compound; space group; system; experimental value; method; remark; result
gamma-In2Se3; -; -; band gap 1.81 eV (γ); HSE06@PBE; -; theoretical minimum direct band gap 1.820 eV
rhombohedral NbTaLi2S6; R3, No. 146; -; -; GGA-PBE; doubtful: it includes the strain energy of another functional's geometry; formation energy -0.95 eV atom⁻¹
Co3Ta2Si4; P-3m1; -; -; LDA; -; theoretical band gap 0.00 eV
hexagonal SiGe; P-6m2, No. 187; -; -; GGA-PBEsol; -; bulk modulus B 81 GPa
L12 NiPt3; Pm-3m, No. 221; -; -; MACE-MPA-0 (machine-learned potential); -; bulk modulus B 240 GPa
Ta3WMo4N4; P4mm; +1.5% biaxial strain in the (001) plane; -; GGA-PBEsol; -; "lattice parameter along the a axis 3.104 Å; c-axis length 15.32 Å; calculated density 13.12 g/cc; average nearest-neighbor distance 2.155 Å; smallest first-neighbour distance of tungsten 2.195 Å; first-shell W bond distance (max.) 2.217 Å"
Hf4Nb; P-3m1; at 0.5 GPa; -; LDA; -; atomic volume 20.2 Å³/atom
rhombohedral NbTaLi2O6; R3, No. 146; -; -; GGA-PBE; -; formation energy -2.65 eV atom⁻¹
hexagonal CuAl2Co; P-6m2, No. 187; -; -; GGA-PBE; -; atomic volume 13.0 Å³/atom
orthorhombic Si2N2O; Cmc21, No. 36; under uniaxial strain of -1% in the [001] direction; unstrained Si2N2O (Cmc21): volume 11.82 Å³/atom (diffraction); PBEsol+D3; -; atomic volume 11.8 Å³/atom
YLuTa2O8; C2; +2% uniaxial strain along [010]; -; MACE-MPA-0 (machine-learned potential); -; "elastic strain energy 2.826 meV/atom; uniaxial tensile stress (negative in compression) 3.613 GPa"
orthorhombic Co3Fe4Mn; Cmm2, No. 35; biaxially strained by -0.75% in the (001) plane; -; MACE-MPA-0 (machine-learned potential); -; "elastic strain energy 1.360 meV/atom; mean in-plane stress (negative in compression) -2.547 GPa"
cubic TiO2; Fm-3m, No. 225; in the HfO2 lattice; unstrained TiO2 (anatase, I41/amd): smallest direct gap 3.5 eV; r2SCAN+rVV10; -; theoretical minimum direct band gap 1.837 eV
monoclinic NbLaO4; P21, No. 4; -; -; GGA-PBE; doubtful: it includes the strain energy of another functional's geometry; formation energy -3.19 eV atom⁻¹
hexagonal AgNa2SbO4; P-6m2, No. 187; -; -; SevenNet-0 (machine-learned potential); -; "C11 21.86 GPa; C12 180.4 GPa; C13 17.39 GPa; C33 47.60 GPa; C44 4.20 GPa"
orthorhombic AlGaTi2; Pmm2, No. 25; under uniaxial strain of +3% in the [100] direction; -; LDA; -; "lattice parameter along the a axis 2.845 Å; b-axis length 5.508 Å; c-axis length 11.62 Å; calculated density 5.262 g/cc; average nearest-neighbor distance 2.744 Å; smallest first-neighbour distance of titanium 2.738 Å"
cubic InAgK2F6; Fm-3m, No. 225; -; -; r²SCAN; -; CBM effective mass 0.49 m_0
rhombohedral AlRu2BiO6; R3, No. 146; -; -; PET-OMat-S (machine-learned potential); -; "C44 45.55 GPa; Voigt-Reuss-Hill Poisson ratio ν_VRH 0.395; polycrystalline longitudinal sound velocity 5.672 km s⁻¹; shear sound speed (polycrystalline) 2.364 km s⁻¹; θD from the mean sound velocity 351.5 K"
ZrMo2N3; P6322; +2.4% biaxial strain in the (11-20) plane; -; GGA-PBE; -; theoretical band gap 0.00 eV
orthorhombic AlBN2; Imm2, No. 44; under uniaxial strain of -0.8% in the [010] direction; -; PBE+D3(BJ); -; "elastic strain energy 0.078 meV/atom; uniaxial tensile stress (negative in compression) -0.335 GPa"
Au2CuAl; I-4m2; -; -; EAM (force field); -; atomic volume 15.7 Å³/atom
rhombohedral Zr3Si3N8; R-3m, No. 166; -; -; GGA-PBEsol; -; density of electronic states g(E) within roughly 0.4 eV on either side of the Fermi level 0.091 states/eV per atom
AlNb2C MAX phase; P63/mmc, No. 194; in the Nb2GaC lattice; -; GGA-PBEsol; -; "average nearest-neighbor distance 2.328 Å; Al-site bond length averaged over the 12 nearest neighbours 2.965 Å"
tetragonal MoO2; I41/amd, No. 141; -; -; SCAN; -; "density of electronic states g(E) within roughly 0.2 eV on either side of the Fermi level 0.290 states/eV per atom; spin polarisation in the vicinity of the Fermi level 96.47 %; largest single-site spin moment (m_max) 1.847 μB"